Simulation summary

Q: What does HISS give for SrLiAs in P63/mmc?
A: The theoretical band-gap energy is 2.18 eV.

Task: estimate the LDA result for IIrTe in P3m1.
Answer: volume per atom 26.2 Å3/atom

Task: estimate the HISS result for the Ca-Ni-Sn compound CaNiSn in P4/nmm.
Answer: density of states within about 0.2 eV of the Fermi energy 0.498 states/eV per atom

Task: estimate the r2SCAN result for Al3As2N in I-4m2 (+0.75% strain applied along the [110] axis).
Answer: average Poisson strain -0.242 %

Q: What does r2SCAN give for AlB2 (aluminium diboride) in P6/mmm (+0.5% strain applied along the [0001] axis)?
A: The lattice constant a is 2.995 Å, the lattice parameter c is 3.278 Å, the theoretical density is 3.171 g/cc, the mean NN distance is 1.947 Å, the minimum distance from B to its nearest neighbors is 1.729 Å and the distance from B to its farthest first-shell neighbor is 1.729 Å.
Measurements on unstrained AlB2 (P6/mmm) find a = 3.005, c = 3.253 Å (X-ray powder diffraction) and a density of 3.19 g/cm³ (298 K).

Task: estimate the PBEsol result for lanthanum bismuth selenide (La3BiSe3) in C2/m.
Answer: volume per atom 35.4 Å3/atom

Task: estimate the r2SCAN result for BrFr4I5K2 in C2/m.
Answer: mean I–neighbor distance (6 nearest neighbors) 3.799 Å and mean Br–neighbor distance (6 nearest neighbors) 3.768 Å

Q: What does PBEsol+DMFT give for barium lanthanum ruthenium oxide (Ba2LaRuO6) in R-3 (remark: not the ground state)?
A: The maximum PM-phase persistent d-shell moment is 2.388 Bohr magnetons and the largest instantaneous d-electron local moment is 2.700 Bohr magnetons.

Q: What does PBEsol give for lithium titanium nitride (Li2TiN2) in P-3m1?
A: The volume per atom is 8.7 Å3/atom.

Task: estimate the TM result for lanthanum gallium selenide (LaGaSe2) in Pmn21.
Answer: theoretical direct band gap 1.704 eV

Task: estimate the r2SCAN result for the Al-Sn-Cu compound AlSn3Cu2 in Fmm2.
Answer: density of states within about 0.4 eV of the Fermi energy 0.350 states/eV per atom, highest Γ-point phonon frequency of the simulation cell 178.8 1/cm and energy relative to the composition-weighted average of Al2Cu and Sn2Cu in their I4/mcm forms 66.72 meV atom⁻¹

Task: estimate the PBEsol result for AgP2 (silver diphosphide) in P21/c (+1% equibiaxial strain in (100)).
Answer: theoretical direct band gap 0.672 eV